{"compound": "Sc2Te3", "system": "sheet, -2% uniaxial strain along a shortest lattice vector", "method": "HSE06", "computed band-gap energy [eV]": 1.14}
{"compound": "ordered GeZr0.5Ti0.5O3", "space_group": "No. 160", "system": "-1.2% uniaxial strain parallel to [0001]", "method": "PBEsol", "cell parameter a [Å]": 5.646, "c lattice constant [Å]": 14.09, "calculated density [g cm⁻³]": 4.870, "average nearest-neighbor distance [Å]": 1.945, "shortest Zr–neighbor distance in the first coordination shell [Å]": 1.981, "maximum first-shell Zr–neighbour separation r_max [Å]": 2.224}
{"compound": "2H-CuAlO2", "space_group": "P63/mmc", "system": "+1.2% biaxial strain in the (0001) plane", "method": "GW (G₀W₀@PBE)", "computed band-gap energy [eV]": 3.08}
{"compound": "LiFeZr2F11", "space_group": "C2/m", "method": "PBE+U", "max. atomic spin moment ms [μ_B]": 3.790}
{"compound": "ordered W0.5Mo0.5Se3", "space_group": "No. 123", "method": "PET-MAD-S 1.6 (machine-learned potential)", "bulk modulus K [GPa]": 76}
{"compound": "cubic hafnium dioxide", "method": "PBE", "mean atomic volume [Å3/atom]": 10.8, "experiment": "volume = 11.15 Å³/atom (diffraction)"}
{"compound": "ordered Hf0.25Ti0.75C", "space_group": "No. 12", "method": "PET-OMat-S (machine-learned potential)", "Voigt–Reuss–Hill shear modulus [GPa]": 155.5, "Young's modulus (Voigt–Reuss–Hill average) [GPa]": 384.0, "Poisson's ratio (Voigt–Reuss–Hill average)": 0.235, "polycrystalline longitudinal sound velocity [km/s]": 7.954, "isotropic aggregate VS [km/s]": 4.682, "Debye characteristic temperature from elastic data [K]": 698.2}
{"compound": "CsCdI2Br", "space_group": "No. 47", "system": "+2.4% uniaxial strain parallel to [010]", "method": "PBEsol", "maximum first-shell Cs–neighbour separation r_max [Å]": 4.836, "⟨ε⊥⟩ [%]": -0.619}
{"compound": "dicopper tin trisulfide", "space_group": "No. 9", "system": "-2% biaxial strain parallel to (001)", "method": "PBEsol", "maximum first-shell Cu–neighbour separation r_max [Å]": 2.281, "strain component in the direction normal to (001) [%]": 1.717}
{"compound": "rock-salt cadmium(II) sulfide", "space_group": "No. 225", "method": "SevenNet-0+D3(BJ) (machine-learned potential)", "formation energy [eV per atom]": -0.64, "experiment": "CdS (α (hexagonal), P63mc): formation enthalpy = -162 kJ/mol (298 K)"}
{"compound": "LaAlS3", "space_group": "No. 119", "system": "in the LaAlSe3 lattice", "method": "HSE06", "computed band-gap energy [eV]": 0.90}
{"compound": "Fe2CoNi9", "space_group": "No. 65", "method": "MACE-MPA-0 (machine-learned potential)", "bulk modulus K [GPa]": 214}